Computed values

1. pseudomorphic In0.5Ga0.5As on InP(001), In atom (bonded to 4 As at 2.62 to 2.63 Å; 2.2 Å into the In0.5Ga0.5As from the interface) in a stack: HSE06 ΔSCF (remark: atoms' shifts narrowly missed their lab check; one small model of the interface; the alloy is an ordered stand-in) In 3d CLS vs. mean BE inside In<sub>0.5</sub>Ga<sub>0.5</sub>As 0.03 eV
2. bare Cu(111) surface, reaction Hf(OiPr)4 → Hf(OiPr)3* + OiPr* (Hf(OiPr)4 = tetraisopropoxohafnium) at a full inhibitor layer of acetylacetone (enol) (bound by Hacac → C5H7O2* + ½ H2; 2.7 per nm²), 1.48 nm² cell, gas at 10 Pa: transition-state theory on rev-vdW-DF2//r2SCAN+rVV10 (remark: not checked against measurements; a product has no bond to the surface, and might desorb; an unconfirmed saddle; includes a rearrangement of the surface; the inhibitors move aside, over an unknown barrier; the product can fall back, so it assumes a further step that takes 1 s; with estimated vibrations) common logarithm of the net per-site reaction rate in s⁻¹ at 150 °C, competition from other reactions ignored -1.1, common logarithm of the net per-site reaction rate in s⁻¹ at 250 °C, competition from other reactions ignored -2.3, common logarithm of the net per-site reaction rate in s⁻¹ at 350 °C, competition from other reactions ignored -4.4
3. Ga-Zn-O in the amorphous phase (Ga:Zn at. ratio 5:1), Ga atom (bonded to 5 O; 3.87 Å from the defect) at an O vacancy holding one H (charge +1; as H on metal; the missing O was bonded to 2 Ga and 1 Zn; nearest metals Ga at 1.9 Å, Ga at 2.0 Å, Ga at 3.2 Å, Ga at 3.3 Å and Zn at 3.5 Å): LAK on r2SCAN geometries (remark: such values missed their lab check; a learned potential made the glass) C_Q(⁷¹Ga) 8.0 MHz
4. a-Al<sub>2</sub>O<sub>3</sub> between two TiN(001) contacts (5.2 extra O/nm²), N atom (bonded to 6 Ti at 1.97 to 2.55 Å; 2.2 Å from the defect's centre; 1.9 Å into the electrode from the electrode's outer plane) at interstitial O (3.2 Å into the electrode from the electrode's outer plane) in a stack: PBEsol ΔSCF on r2SCAN geometries (remark: atoms' shifts narrowly missed their lab check; one small model of the interface; the stack has a lower, rebuilt form) N 1s core-level shift (CLS) referenced to the same atom in the defect-free cell -0.64 eV, initial-state N 1s binding energy shift relative to the same atom in the defect-free structure -0.45 eV, final-state component of the N 1s CLS vs. the same atom in the defect-free cell -0.19 eV
5. V_O in a-In-Ga-Zn-O (In:Ga:Zn = 1:3:6), mean over sites, Fermi level at the conduction band minimum, against ½O2: HSE06 (relaxed in HSE06) (remark: a learned potential made the glass; not checked against measurements) formation energy in charge state +2 3.92 eV
6. reaction Rh(CH3CH(CH2)CH3)F5* → Rh(CH3C(CH2)CH3)F5* + H* on Al/Rh-terminated RhAl(110): harmonic transition-state theory on optB88-vdW//rev-vdW-DF2 (remark: the same calculation in rev-vdW-DF2 missed its lab check on barriers; only an estimate, as no saddle converged; a reactant or product has no intact minimum) log10 k<sub>b</sub> (s⁻¹ per site, unit coverages) at 300 °C 3.4
7. gas-phase ion-pair formation e⁻ + AlH(iBu) → Al(iBu)⁺ + H⁻ + e⁻: PBE0-D3(BJ)//ωB97X-D3(BJ) (remark: not checked against measurements) thermochemical reaction threshold ΔE(0 K) 8.52 eV
8. polar Pca2₁ HfO<sub>2</sub> containing Sc on 6.25% of cation sites together with compensating O-site vacancies on 1.56% of O sites, stress-free, one quasi-random Hf30Sc2O63 cell: r2SCAN+rVV10 Z*(Sc), mean 3.90 e, Z*(Hf), mean 5.17 e, Z*(O), mean -2.59 e
9. Ga<sub>2</sub>O<sub>3</sub> in the amorphous state, Ga atom (bonded to 5 O at 1.84 to 1.99 Å), defect-free, quenched sample 3: r2SCAN with semicore states (remark: such values missed their lab check; a learned potential made the glass) C_Q(⁷¹Ga) -18.7 MHz
10. breakup of the free negative ion RhOCl₂⁻ into RhCl₂ and O⁻ fragments: ωB97M-V//ωB97X-D3(BJ) (remark: not checked against measurements; unsure, as CCSD(T) disagrees) E<sub>diss</sub> at 0 K 5.27 eV
11. SiCl<sub>4</sub> + bare TiN(111) (Ti-terminated) system, coverage 1.08 per nm², intact: r2SCAN+rVV10 (remark: the slab's magnetism is unchecked; the slab's magnetism is probably much exaggerated; at best metastable, as a reacted form is lower in r2SCAN+rVV10) d<sub>min</sub>(Cl_ads-Ti_surf) 2.61 Å, largest Si-Cl bond length change upon adsorption 0.049 Å
12. oxygen vacancy (V_O) close to the interface between amorphous SiO<sub>2</sub> and amorphous InGaZnO<sub>4</sub>, 3.0 Å into the amorphous SiO2 from interface 2, at a site bonded to 2 Si: HSE06 hybrid DFT (remark: one site in one model; shallow levels aren't counted) only stable charge state within the gap of amorphous InGaZnO<sub>4</sub> 2 e
13. *CCO → *C2 + *O on Rh(111) predosed with oxygen to 7.9 atoms nm⁻², 1.01 nm² cell: harmonic transition-state theory on optB88-vdW//rev-vdW-DF2 (remark: the same calculation in rev-vdW-DF2 missed its lab check on clean surfaces' barriers; the layer rearranges into a higher form than its reference, and a lower one may exist; the search may have missed a lower arrangement of the layer) log10 of the forward rate constant in s⁻¹ at 200 °C -26.5, log10 of the forward rate constant in s⁻¹ at 300 °C -19.8, log10 of the forward rate constant in s⁻¹ at 400 °C -15.1, log10 k<sub>b</sub> (s⁻¹ per site, unit coverages) at 300 °C 6.2
14. NH3 adsorbed on Si-terminated MnP-type RhSi(011) (axes b < a < c): rev-vdW-DF2 d<sub>min</sub>(N–Si), adsorbate N to surface Si 1.98 Å, N-H bond length of the adsorbed species 1.03 Å
15. silica, recoiling Si atom, α-quartz structure, bonded to 4 O, 180-atom cell at 0 K, kicked about 3° off the line of one of its bonds, away from that neighbour, 66° from pointing at a bonded neighbour, 68° from the c axis, on a line that passes 1.4 Å from the Si atom 4.7 Å ahead, one trajectory after a recoil of 39.1 eV: r2SCAN molecular dynamics distance of the primary knock-on atom (PKA) from its initial position at 3.43 fs 0.55 Å, distance of the primary knock-on atom (PKA) from its initial position at 4.83 fs 0.77 Å, distance of the primary knock-on atom (PKA) from its initial position at 7.72 fs 1.20 Å, distance of the primary knock-on atom (PKA) from its initial position at 10.74 fs 1.63 Å, distance of the primary knock-on atom (PKA) from its initial position at 16.43 fs 2.37 Å, distance of the primary knock-on atom (PKA) from its initial position at 25.1 fs 3.29 Å
16. gas-phase dissociative electron attachment e⁻ + SiF(NMe2)3 → Si(NMe2)3 + F⁻: PBE0-D3(BJ)//ωB97X-D3(BJ) (remark: not checked against measurements) thermochemical reaction threshold ΔE(0 K) 3.52 eV
17. antipolar orthorhombic Pbca Hf<sub>0.5</sub>Zr<sub>0.5</sub>O<sub>2</sub> with a cerium cation fraction of 6.25%, clamped to the polar phase's (111) plane at 0% biaxial strain, in its own lowest orientation, one quasi-random Hf15Zr15Ce2O64 cell: r2SCAN meta-GGA (remark: not checked against measurements) film energy relative to the polar orthorhombic phase (Pca2_1) film -8.2 meV per formula unit
18. Ruddlesden-Popper strontium orthotitanate: r2SCAN+rVV10 (remark: this method missed its lab check) calculated band gap 2.43 eV [observed: band gap 3.25 eV (powder, photoelectrochemical photocurrent spectrum)]
19. fluorinated m-HfO<sub>2</sub>(-111) with 18.3 F/nm², reaction Hf* + 4 F* + 3 HNMe2(g) → Hf vacancy + HfF(NMe2)3(g) + 3 HF(g) at a top Hf atom (originally bonded to already come out onto the surface, 6.3 Å from its site, and has 6 F), in a rebuilt form of the surface, 1.31 nm² cell: ωB97M-V//r2SCAN+rVV10 (remark: r2SCAN+rVV10 missed its lab check on which materials etch; the surface has many rebuilt forms, and lower ones may exist; the surface is metastable, as it has a lower form) net reaction energy per atom removed 6.38 eV
20. the aqueous conversion of [Hf(H2NSO3)(OH)3(H2O)2] (distorted octahedral, singlet, ligand bound by 1 sulfuryl O) to [Hf(H2NSO3)(OH)3(H2O)3] (pentagonal bipyramidal, singlet, ligand bound by 1 sulfuryl O), balanced by liquid water; ligand, in any protonation state: sulfamate: PBE0-D3(BJ)/SMD//B3LYP-D4 with no outer waters (remark: not checked against measurements) standard free energy change ΔG° at 25 °C 34.8 kJ/mol
21. amorphous Si<sub>3</sub>N<sub>4</sub> film surface with NH<sub>2</sub> and NH site densities of 4.3 and 4.3 nm⁻², respectively, reaction N-H* + Hf(NO3)4 → N-Hf(NO3)3* + HNO3 at a full inhibitor layer of acetic acid (bound by AcOH + NH2* → C2H3O2* + NH3; 4.3 per nm²), less one molecule per cell,, 1.16 nm² cell, gas at 10 Pa: transition-state theory on optB88-vdW//r2SCAN+rVV10 (remark: not checked against measurements; its edge-sharing tetrahedra may be unusually reactive; one patch of a glass that a learned potential made; the slab has a lower form; with estimated vibrations) common logarithm of the net per-site reaction rate in s⁻¹ at 150 °C, competition from other reactions ignored -2.4, common logarithm of the net per-site reaction rate in s⁻¹ at 250 °C, competition from other reactions ignored -1.5, common logarithm of the net per-site reaction rate in s⁻¹ at 350 °C, competition from other reactions ignored -1.8
22. reduced-density amorphous InGaZnO<sub>4</sub> (ρ = 5.53 g cm⁻³), Zn atom (bonded to 4 O at 1.97 to 2.05 Å), defect-free, quenched sample 5: r2SCAN meta-GGA (remark: such values missed their lab check; a learned potential made the glass) ⁶⁷Zn quadrupole coupling constant (C_Q) -17.2 MHz, quadrupolar asymmetry 0.81
23. amorphous In-Ga-Zn oxide (In:Ga:Zn = 2:2:1), Ga atom (neighbours O at 1.90, 1.91, 1.95 and 1.97 Å; H at 1.67 Å; nearest metal Zn at 2.88 Å; 1.67 Å from the defect) at interstitial H (charge -1; as H on metal; nearest metals Ga at 1.7 Å, Zn at 1.7 Å, In at 3.0 Å, Ga at 3.0 Å and In at 3.2 Å): r2SCAN meta-GGA (remark: not checked against measurements; a learned potential made the glass; usually not the lowest form at this charge; includes a lasting rearrangement of the glass; without the cell's charged background, about 0.2 eV higher per unit of positive charge; with the core hole its sign may differ) Ga 1s binding energy shift in the initial-state approximation, relative to the Ga mean in the pristine film 0.05 eV, initial-state contribution to the Ga 1s binding energy shift, referenced to the same atom with no defect present 0.03 eV
24. Al<sub>3</sub>O<sub>3</sub>N in the amorphous state, one Ar atom, at one cell's bottleneck, in a ring of 7 Al, 2 N and 5 O atoms, centred 0.81 Å from the nearest atom of the undisturbed glass, closest contact Ar to Al 2.39 Å: r2SCAN+rVV10 (remark: not checked against measurements; a learned potential made the glass; bonds of the glass change; a lower path may be missing) permeation barrier (highest point on the lowest-barrier path through the glass, relative to the free gas) 5.53 eV, bottleneck energy of the easiest diffusion path through the glass, relative to the most stable site 4.56 eV, zero-point energy (ZPE) correction to the energy barrier for permeation 0.03 eV